DFT results

In the lab, Te3SeO8 (P-1) at ambient pressure shows a volume of 14.64 Å³/atom (diffraction). r²SCAN+D3(BJ)-ATM gives monoclinic Te3SeO8 [No. 5] (external pressure of 8 GPa) a volume per atom of 12.7 Å³ per atom. HLE16 predicts that monoclinic YTl2BiSe4 [No. 10] has a m_e* of 0.29 m_e. TM gives tetragonal Ba2IrO4 [No. 139] ([110] axis strained by -1.5%, remaining dimensions unchanged) an electronic DOS in a window of about ±0.2 eV centered on the Fermi energy of 0.522 states/eV per atom, an energy relative to the unstrained structure of 2.901 meV per atom and a uniaxial stress (+ tensile, − compressive) of -3.690 GPa. r2SCAN meta-GGA predicts that hexagonal KScO2 [No. 194] has a volume per atom of 13.6 Å³ per atom. PET-MAD-S 1.6 (machine-learned potential) predicts that cubic Ti6PdIn [No. 200] has an arithmetic mean of the Voigt and Reuss shear moduli of 56.56 GPa, a VRH-averaged elastic modulus E of 145.9 GPa, a C11 of 203.0 GPa, a C12 of 72.06 GPa, a C44 of 51.28 GPa and a Poisson's ratio (Voigt–Reuss–Hill average) of 0.290. PET-MAD-S 1.6 (machine-learned potential) predicts that BaCaF4 [I41/amd] (on the lattice of SrCaF4) (remark: without LO-TO splitting) has a highest-frequency Γ mode without LO–TO splitting of 417 cm-1. HSE06 hybrid DFT predicts that triclinic CuAgCdSnSSe3 [No. 1] has a reciprocal of the direction-averaged inverse hole effective mass of 0.264 m_e and an Ag2CdSnSSe3–Cu2CdSnSSe3 mixing energy (Cm endmembers as reference) of 1.039 meV per atom. r²SCAN+SOC gives tetragonal Hg5AuCu2 [No. 139] (remark: doubtful: the cell and its end members may not have kept one structure) an Au3Cu–Hg3Cu mixing energy (Pm-3m endmembers as reference) of 6.844 meV per atom. PET-OMAD-S (machine-learned potential) gives rhombohedral CdIn4Sb4S [No. 160] a ΔH_f of -0.15 eV/atom. B3LYP+SOC predicts that ZrMnCoGe [F-43m] (+3% biaxial strain in the (001) plane) has a computed band gap of 1.16 eV. HSE06 hybrid DFT gives tetragonal Cd2GeSe4 [No. 82] a lowest zone-center optical phonon frequency (negative if imaginary) of 55.28 cm-1. r2SCAN meta-GGA predicts that trigonal ordered Ba0.25Sr0.75Al2 [No. 156] has a ΔH_f of -0.25 eV/atom. DFT (PBEsol) gives orthorhombic ordered Cd0.5Hg0.5S [No. 31] (remark: without LO-TO splitting) a highest-frequency Γ mode without LO–TO splitting of 285 cm-1. optB86b-vdW gives trigonal Rh2In2Sn [No. 164] (biaxial ε_∥ = -1.5%, (0001) plane) a volume per atom of 18.9 Å³ per atom. SCAN0 gives rhombohedral Al2B3N5 [No. 160] (external pressure of 10 GPa) a computed band gap of 5.11 eV. HSE06 hybrid DFT gives hexagonal ScC2 [No. 191] (using the ScB2 cell parameters) a computed band gap of 0.00 eV. DFT (PBEsol) gives Na3In2GaO6 [P-31m] (-2% uniaxial strain along [0001]) (remark: without LO-TO splitting) a highest-frequency Γ mode without LO–TO splitting of 514 cm-1. r2SCAN meta-GGA predicts that MgCd2ZnS4 [R3m] has a volume per atom of 23.2 Å³ per atom. As measured, YTaO4 (P2/c) has a highest zone-centre phonon of 818 cm⁻¹ (M' (modified monoclinic), powder, Raman-active modes only, Raman spectroscopy). DFT (PBEsol) gives M'-yttrium tantalate (remark: without LO-TO splitting) a highest-frequency Γ mode without LO–TO splitting of 801 cm-1. AM05 gives tetragonal NiCu4 [No. 87] a volume per atom of 11.1 Å³ per atom. Experiment gives WSi2 (I4/mmm) a volume of 13.48 Å³/atom (diffraction). AM05 gives orthorhombic tungsten disilicide [No. 70] a volume per atom of 13.3 Å³ per atom. In the lab, AlN (F-43m) shows a highest zone-centre phonon of 646 cm⁻¹ (film, infrared spectroscopic ellipsometry). DFT (PBEsol) predicts that cubic aluminum nitride [No. 216] (+1.2% shear, axes [001] and [110]) (remark: without LO-TO splitting) has a highest-frequency Γ mode without LO–TO splitting of 653 cm-1. HSE06 hybrid DFT predicts that trigonal Ga2Al2N3P [No. 156] (biaxial ε_∥ = -0.8%, (0001) plane) (remark: without LO-TO splitting) has a highest-frequency Γ mode without LO–TO splitting of 760 cm-1. HSE06 hybrid DFT predicts that tetragonal ordered Hg0.6Zn0.4Te [No. 119] (uniaxially strained by +1.2% along [001]) has a computed minimum direct band gap of 0.625 eV, an energy relative to the unstrained structure of 0.473 meV per atom and a uniaxial stress (+ tensile, − compressive) of 0.389 GPa.